First-principles data

When Fe9Co4Si3 [P-43m] is calculated with r2SCAN meta-GGA, the net spin moment is 1.6 μ_B/atom.
We ran r2SCAN meta-GGA on OsLa$_{2}$C$_{2}$ [Pnma] and found that its C p partial density of states at the Fermi level is 0.065 per eV per atom of any kind.
We ran r2SCAN meta-GGA on PbLiF$_{3}$ [P6$_{3}$] and found that its cell volume per atom is 13 A^3/atom.
We ran r2SCAN+rVV10 on RhPtTe$_{2}$I$_{2}$ [C2/m] and found that its volumetric mass density is 7.74 g/cm³, its decomposition energy ΔE$_{d}$ (compound minus competing phases) is 48 meV per atom and its E$_{coh}$ per atom is 3.66 eV atom⁻¹.
When RhPS [P213] is calculated with r2SCAN+rVV10, the cell volume per atom is 15 A^3/atom.
We ran r2SCAN meta-GGA on LaCa$_{2}$H$_{7}$ [Immm] and found that its calculated lowest direct bandgap is 2.11 eV.
When BiBaRb [P6$_{3}$/mmc] is calculated with r2SCAN+rVV10, the volumetric mass density is 5.77 g/cm³ and the E$_{coh}$ per atom is 2.80 eV atom⁻¹.
We ran DFT (PBE) on Eu$_{3}$SeF$_{4}$ [R-3m] and found that its calculated band gap E$_{g}$ is 0.0 eV.
We ran r2SCAN+rVV10 on ScCs$_{3}$Cl$_{6}$ [Fm-3m] and found that its heat of formation is -2.4 eV atom⁻¹.
We ran r2SCAN meta-GGA on gallium niobate [P2/c] and found that its net spin moment is 0.0 μ_B/atom.
When zhangpeishanite (barium fluorochloride) is calculated with HSE06 hybrid DFT, the calculated band gap E$_{g}$ is 6.8 eV.
We ran r2SCAN meta-GGA on Zr$_{5}$Ba$_{4}$O$_{14}$ [Cmmm] and found that its net spin moment is 0.0 μ_B/atom.
We ran HSE06 hybrid DFT on indium(III) selenide [R3m] and found that its calculated band gap E$_{g}$ is 1.3 eV. Experiment gives In2Se3 (R3m) a band gap of 1.25 eV (alpha (3R), rhombohedral layered, 300 K, scanning tunnelling spectroscopy).
When manganese(II) iodide [R-3m] is calculated with r2SCAN+rVV10, the highest magnetic moment on any atom is 4.53 Bohr magnetons, the μ_0M_s is 0.00 T and the energy by which FM order is favored over the best competing order is -5 meV per magnetic atom. In the lab, MnI2 (trigonal, P-3m1) shows an ordered moment of 4.6 μB (for Mn, 1.3 K).
When Y$_{2}$SeS$_{2}$ [Fddd] is calculated with r2SCAN meta-GGA, the volumetric mass density is 3.93 g/cm³, the decomposition energy ΔE$_{d}$ (compound minus competing phases) is 6 meV per atom and the E$_{coh}$ per atom is 5.67 eV atom⁻¹.
We ran r2SCAN meta-GGA on Mn6AgZnC2 [Fm-3m] and found that its net spin moment is 2.0 μ_B/atom.
When lutetium tantalate [P2$_{1}$] is calculated with HSE06 hybrid DFT, the cell volume per atom is 12 A^3/atom. Experiment gives LuTaO4 (P2/c) a volume of 11.92 Å³/atom (diffraction).
When AlLi$_{2}$NaF$_{6}$ [I4$_{1}$/acd] is calculated with r2SCAN+rVV10, the volumetric mass density is 2.81 g/cm³, the decomposition energy ΔE$_{d}$ (compound minus competing phases) is 21 meV per atom and the E$_{coh}$ per atom is 4.81 eV atom⁻¹.
When Re$_{2}$Ru$_{2}$Ni$_{3}$O$_{12}$ [C2/m] is calculated with DFT (PBE), the cell volume per atom is 11 A^3/atom.
When mercury(II) orthoborate [R-3c] is calculated with r2SCAN meta-GGA, the heat of formation is -1.4 eV atom⁻¹.
We ran r2SCAN meta-GGA on CoCa$_{4}$O$_{5}$ [R-3m] and found that its highest magnetic moment on any atom is 2.56 Bohr magnetons, its μ_0M_s is 0.00 T and its energy by which FM order is favored over the best competing order is -69 meV per magnetic atom.
When ordered In$_{0.5}$Al$_{0.5}$F$_{2}$ [Ama2] is calculated with DFT (PBE), the heat of formation is -2.9 eV atom⁻¹.
We ran r2SCAN+U on Mo$_{2}$KF$_{7}$ [C2] and found that its cell volume per atom is 16 A^3/atom.
We ran G0W0 with spin-orbit coupling on NaAuF4 [I4/mcm] and found that its calculated band gap E$_{g}$ is 6.3 eV.
When InSb$_{2}$Se$_{4}$Br [C2/m] is calculated with HSE06 hybrid DFT, the calculated lowest direct bandgap is 1.69 eV. Experiment gives it a band gap of 1.35 eV (UV-vis diffuse reflectance).
When Li2SiO3 [C2/m] is calculated with r2SCAN meta-GGA, the volumetric mass density is 3.33 g/cm³, the decomposition energy ΔE$_{d}$ (compound minus competing phases) is 74 meV per atom and the E$_{coh}$ per atom is 5.38 eV atom⁻¹. In the lab, Li2SiO3 (Cmc21) shows a density of 2.52 g/cm³.
We ran DFT (PBE) on In3TaS4 [I-43m] and found that its cell volume per atom is 29 A^3/atom.
We ran r2SCAN meta-GGA on Zn$_{4}$NiLaGe$_{2}$ [P4/mmm] and found that its elastic shear modulus is 41 GPa and its Young's modulus (Y) is 106 GPa.
When CdIr$_{5}$Ba$_{4}$ [Pmmm] is calculated with r2SCAN meta-GGA, the calculated band gap E$_{g}$ is 0.0 eV.
We ran r2SCAN meta-GGA on ZrHf$_{2}$UN$_{4}$ [P-6m2] and found that its highest magnetic moment on any atom is 1.76 Bohr magnetons, its μ_0M_s is 0.28 T, its magnitude of the spin polarisation P at the Fermi energy is 55 % and its energy by which FM order is favored over the best competing order is 10.5 meV per magnetic atom.
When Na$_{4}$LiC$_{3}$N$_{5}$ [I4mm] is calculated with r2SCAN meta-GGA, the net spin moment is 0.0 μ_B/atom.
We ran r2SCAN meta-GGA on Ir$_{2}$ScSi$_{2}$ [P2$_{1}$/c] and found that its volumetric mass density is 10.88 g/cm³, its decomposition energy ΔE$_{d}$ (compound minus competing phases) is 53 meV per atom, its E$_{coh}$ per atom is 6.53 eV atom⁻¹ and its electronic DOS g(E$_{F}$) is 0.15 per eV per atom.